{"compound": "LuSF", "space_group": "#166", "method": "DFT (PBE)", "volume [Å3/atom]": 18.8, "observed": "volume 18.72 Å³/atom (diffraction)"}
{"compound": "Pt2Li2S5", "space_group": "#12", "method": "r2SCAN+rVV10", "net Bader charge of sulfur [e]": -0.59}
{"compound": "UCaTe2", "space_group": "#123", "method": "DFT (PBE)", "density [g/cm3]": 7.91, "atomization energy per atom [eV/atom]": 4.10, "electronic density of states at the Fermi level N(EF) [per eV per atom]": 1.857}
{"compound": "CdAg2SeI2", "space_group": "#36", "method": "HSE06+D3", "ΔHf [eV/atom]": -0.38}
{"compound": "Si3As4S12", "space_group": "P23", "method": "DFT (r2SCAN)", "density [g/cm3]": 1.87, "formation energy ΔEcp relative to the most competing phases [meV per atom]": 537, "atomization energy per atom [eV/atom]": 3.12}
{"compound": "CuMnC2O6", "space_group": "#2", "method": "r2SCAN+U", "magnetic moment [μ_B/atom]": 0.00}
{"compound": "Mn6OF11", "space_group": "#38", "method": "r2SCAN+U", "density [g/cm3]": 4.00, "formation energy ΔEcp relative to the most competing phases [meV per atom]": 28}
{"compound": "Ni2CrH2", "space_group": "#12", "method": "DFT (r2SCAN)", "density [g/cm3]": 7.26, "formation energy ΔEcp relative to the most competing phases [meV per atom]": 58, "atomization energy per atom [eV/atom]": 3.45, "electronic density of states at the Fermi level N(EF) [per eV per atom]": 0.41}